DFT results

Ca2Co2O5 (space group Ima2) / r2SCAN (remark: not the ground state) / theoretical density: 4.352 g/cm3 / average nearest-neighbor distance: 1.954 Å / lattice constant a: 14.84 Å / b: 5.462 Å / lattice parameter c: 5.236 Å / Co–neighbour distance averaged over the 4 closest atoms: 1.884 Å [measured: Ca2Co2O5 (Ima2): a = 14.88 Å (film, 130 nm, X-ray diffraction, on the paper's own axes)]
Y₆Pd₂LiAg₃ (space group No. 107) / r2SCAN / theoretical density: 6.441 g/cm3 / average nearest-neighbor distance: 3.050 Å / lattice constant a: 5.064 Å / lattice parameter c: 21.65 Å / Ag–neighbour distance averaged over the 8 closest atoms: 3.139 Å / Li–neighbour distance averaged over the 8 closest atoms: 3.153 Å